{"compound": "Hf3NbCN2", "space_group": "Imm2", "method": "MS-B86bl", "remark": "doubtful: it includes the strain energy of another functional's geometry", "ΔE_f [eV/atom]": -1.10}
{"compound": "tetragonal VTiO4", "space_group": "No. 109", "method": "r2SCAN", "density of states N(E) averaged over approximately E_F ± 0.4 eV [states/eV per atom]": 0.285, "electron spin polarization in an energy window around E_F [%]": 99.85, "max. atomic spin moment m_s [μ_B]": 1.055}
{"compound": "cubic AgRh7", "space_group": "No. 225", "system": "+2.4% (001) biaxial strain", "method": "HSE06", "calculated band gap [eV]": 0.00}
{"compound": "orthorhombic oxygen", "space_group": "No. 67", "method": "BEEF-vdW", "ΔE (vs. C2/m phase) [meV/atom]": 81.87}
{"compound": "tetragonal Al8Cu4Zr", "space_group": "No. 139", "method": "PET-OMat-S (machine-learned potential)", "mean atomic volume [Å³ per atom]": 14.8}
{"compound": "tetragonal MoTiNb2", "space_group": "No. 123", "system": "at the lattice parameters of Nb2WMo", "method": "PET-OMat-S (machine-learned potential)", "elastic modulus C44 [GPa]": 12.13, "ν (Hill average)": 0.431, "v_L (polycrystal) [km s⁻¹]": 5.007, "polycrystalline shear wave velocity [km s⁻¹]": 1.741, "Debye temperature (elastic) [K]": 229.1, "experiment": "unstrained MoTiNb2 (alloy, Im-3m): Debye temperature = 322 K (calorimetric, T^3 term of low-temperature heat capacity)"}
{"compound": "rhombohedral ordered In0.5Al0.5P0.25Sb0.75", "space_group": "No. 160", "method": "r2SCAN", "mass per unit volume [g/cm^3]": 4.729, "mean distance to the closest neighbouring atom [Å]": 2.629, "lattice parameter along the a axis [Å]": 4.381, "unit-cell parameter c [Å]": 86.17, "average distance from the Al site to its 4 nearest neighbors [Å]": 2.642}
{"compound": "trigonal ordered Sn0.2Si0.8C", "space_group": "No. 156", "method": "PBEsol", "remark": "without LO-TO splitting", "highest phonon wavenumber at q = 0 (without LO–TO splitting) [cm-1]": 920}
{"compound": "tetragonal Al3Pt2Nb", "space_group": "No. 123", "method": "HSE06", "calculated band gap [eV]": 0.00}
{"compound": "rhombohedral Mg5Hg2S4Se3", "space_group": "No. 160", "system": "+4.5% biaxial (11-20) strain at constant perpendicular cell length", "method": "r2SCAN", "calculated smallest valence-to-conduction band gap at the same k-point [eV]": 0.443}
{"compound": "tetragonal NiCa2O3F", "space_group": "No. 129", "system": "at the lattice parameters of Sr2NiO3F", "method": "LDA", "magnetization M [Bohr magnetons per atom]": 0.14}
{"compound": "CsCrSb2S7", "space_group": "C2", "system": "spins parallel", "method": "r2SCAN", "remark": "doubtful: the cell isn't fully relaxed", "max. atomic spin moment m_s [μ_B]": 2.763}
{"compound": "V5RhAl2", "space_group": "P-4m2", "method": "PBEsol", "reflectance at 589 nm [%]": 61.17, "index of refraction at 589 nm": 3.371, "extinction coefficient at 589 nm": 3.952, "index of refraction at 193 nm": 1.214, "extinction coefficient at 193 nm": 2.058}
{"compound": "trigonal CaH2S2", "space_group": "No. 164", "method": "rVV10", "calculated band gap [eV]": 3.19}
{"compound": "orthorhombic RhTa", "space_group": "No. 51", "method": "PET-OMAD-S (machine-learned potential)", "Hill-averaged shear modulus G_H [GPa]": 76.54, "Hill Young's modulus E_H [GPa]": 207.4, "ν (Hill average)": 0.355, "v_L (polycrystal) [km s⁻¹]": 4.714, "polycrystalline shear wave velocity [km s⁻¹]": 2.235, "Debye temperature (elastic) [K]": 301.0}
{"compound": "monoclinic InNiY", "space_group": "No. 12", "method": "PET-OMat-S (machine-learned potential)", "mean atomic volume [Å³ per atom]": 20.9}
{"compound": "tetragonal Ru4Cr", "space_group": "No. 87", "method": "MACE-MPA-0 (machine-learned potential)", "lowest ω_opt(Γ) (< 0 if imaginary) [cm-1]": 135.2}
{"compound": "tetragonal ordered LaNiSn0.5Si0.5N", "space_group": "No. 99", "method": "HSE06", "ΔE_f [eV/atom]": -0.93}
{"compound": "Cd4GeSiO8", "space_group": "P2/m", "system": "+0.8% biaxial strain in the (010) plane", "method": "r2SCAN", "mean atomic volume [Å³ per atom]": 11.4}
{"compound": "rhombohedral Sc2SeTe2", "space_group": "No. 166", "method": "sX-LDA", "calculated smallest valence-to-conduction band gap at the same k-point [eV]": 1.496}
{"compound": "RbCuF6", "space_group": "R-3m", "system": "on the lattice of RbAgF6", "method": "MGGAC", "remark": "doubtful", "hole effective mass m_h* harmonically averaged over directions [m₀]": 5.737}
{"compound": "monoclinic potassium tetratitanate", "space_group": "No. 12", "system": "at p = 8 GPa", "method": "HSE06", "mean atomic volume [Å³ per atom]": 12.2}
{"compound": "monoclinic AuK5Cl4", "space_group": "No. 12", "method": "r2SCAN-L", "remark": "doubtful: it includes the strain energy of another functional's geometry", "ΔE_f [eV/atom]": -1.77}
{"compound": "rhombohedral InLu3O6", "space_group": "No. 148", "method": "r2SCAN-L", "calculated smallest valence-to-conduction band gap at the same k-point [eV]": 3.610}
{"compound": "cubic platinum ditelluride", "space_group": "No. 205", "method": "r2SCAN+D3(BJ)", "ΔE_f [eV/atom]": -0.28, "experiment": "PtTe2 (P-3m1): formation enthalpy = -81 kJ/mol (powder, 298.15 K, calorimetry)"}
{"compound": "monoclinic SnMg3Si2O8", "space_group": "No. 12", "system": "+2% (100) biaxial strain", "method": "r2SCAN", "mean atomic volume [Å³ per atom]": 12.1}
{"compound": "PtNi3O6", "space_group": "R3", "method": "PBEsol", "remark": "not the ground state", "ΔE_f [eV/atom]": -0.75}
{"compound": "orthorhombic ordered Sr0.5Ca0.5Y2O4", "space_group": "No. 38", "system": "-1.2% (001) biaxial strain", "method": "r2SCAN", "lattice parameter along the a axis [Å]": 10.87, "b lattice parameter [Å]": 3.293, "unit-cell parameter c [Å]": 11.17, "mass per unit volume [g/cm^3]": 5.078, "mean distance to the closest neighbouring atom [Å]": 2.257, "shortest Ca nearest-neighbour distance [Å]": 2.304}
{"compound": "Al3GaSe6", "space_group": "Cm", "method": "r2SCAN", "CBM effective mass [m₀]": 0.42}
{"compound": "orthorhombic Mo2As2P", "space_group": "No. 38", "method": "MVS", "density of states N(E) averaged over approximately E_F ± 0.4 eV [states/eV per atom]": 0.244}
{"compound": "trigonal ordered Hf0.5Ti2.5C2", "space_group": "No. 156", "system": "at p = 4 GPa", "method": "r2SCAN+SOC", "density of states N(E) averaged over approximately E_F ± 0.2 eV [states/eV per atom]": 0.294}
{"compound": "tetragonal Al2AgS4", "space_group": "No. 111", "system": "+1.5% (001) biaxial strain", "method": "HISS", "mean atomic volume [Å³ per atom]": 22.3}